Compound & Symmetry & Case & lab value & Method & Remark & Result \\
\hline
orthorhombic CdMg2O8Ti2Zn & #44 & - & - & PBEsol & without LO-TO splitting & highest Γ-point phonon frequency 715 cm-1 \\
orthorhombic sulfuryl chloride & #43 & at 6 gigapascals & - & HSE06+D3 & - & calculated VBM–CBM gap 5.9 eV \\
tetragonal Ag4Nb & #87 & - & - & PBEsol & - & volume per atom 17 Å³ per atom \\
tetragonal C2Hf3N2Zr & #123 & - & - & LDA & - & calculated VBM–CBM gap 0.0 eV \\
cubic O8Zn6Zr & #225 & - & - & r²SCAN & - & lattice parameter a 8.631 Å; density 6.318 g/cm3; average nearest-neighbor distance ⟨dNN⟩ 2.121 Å \\
Au2CuPS4 & I-4 & - & - & LDA & - & formation energy from the elements -0.1 eV per atom \\
Cd2HgS2Te & P3m1 & - & - & vdW-DF-cx & - & formation energy from the elements -0.4 eV per atom \\
scheelite-type scandium vanadate & #88 & ε_biax = -0.75% in the (001) plane & - & r2SCAN+D3(BJ) & - & total (electronic + ionic) dielectric constant 21 \\
R-niobium pentoxide & #12 & uniaxially strained by +2% along [010] & unstrained Nb2O5 (C2/m): volume 14.64 Å³/atom (diffraction) & PBEsol & - & volume per atom 14 Å³ per atom \\
wurtzite zinc telluride & #186 & - & - & PBEsol & - & frequency of the highest optical mode at Γ in the computed cell 186.2 cm-1 \\
monoclinic sodium stannate & #15 & - & - & r²SCAN & - & mean bond length between the Sn site and its 5 nearest neighbours 2.045 Å \\
CoNiCu8 & P2/m & - & - & PBEsol+SOC & - & net magnetic moment μ 0.2 μ_B/atom \\
triclinic LaO6RuSr2 & #2 & - & - & HSE06 & not the ground state & lowest ω_opt(Γ) (< 0 if imaginary) 72.35 cm-1 \\
chalcopyrite CuInS2 & I-42d & at 4.5 GPa & CuInS2 (I-42d) at ambient pressure: highest zone-centre phonon 328 cm⁻¹ (infrared spectroscopy) & r²SCAN & without LO-TO splitting & highest Γ-point phonon frequency 347 cm-1 \\
Ta2GaC & R-3m & - & - & TM & - & formation energy from the elements -0.5 eV per atom \\
rhombohedral CaO4Zn3 & #166 & - & - & PBEsol & - & formation energy from the elements -1.8 eV per atom \\
rhombohedral Al4As3InN2 & #160 & - & - & r²SCAN & without LO-TO splitting & highest Γ-point phonon frequency 699 cm-1 \\
tetragonal GaInNa2Te4 & #121 & - & - & PET-MAD-S 1.6 (machine-learned potential) & - & volume per atom 36 Å³ per atom \\
GeSn & P-6m2 & on the lattice of SiSn & - & HSE06 & - & calculated VBM–CBM gap 0.2 eV \\
Hf2ZnIn & P4/mmm & - & - & PBEsol & - & mean density of states in a window of roughly ±0.4 eV centred on EF 0.778 states/eV per atom; frequency of the highest optical mode at Γ in the computed cell 189.9 cm-1 \\
cubic La4N3 & #221 & - & - & SCAN+rVV10 & - & formation energy from the elements -1.4 eV per atom \\
cubic GaLu3N & #221 & - & - & r²SCAN & - & density 10.53 g/cm3; average nearest-neighbor distance ⟨dNN⟩ 2.479 Å; lattice parameter a 4.579 Å; mean bond length between the Lu site and its 2 nearest neighbours 2.289 Å \\
orthorhombic HRhTe2 & #31 & - & - & LDA & - & mean density of states in a window of roughly ±0.2 eV centred on EF 0.302 states/eV per atom \\
rhombohedral Ba2SeTe & #166 & - & - & PBEsol & - & calculated lowest direct band-gap energy E_dir 1.824 eV \\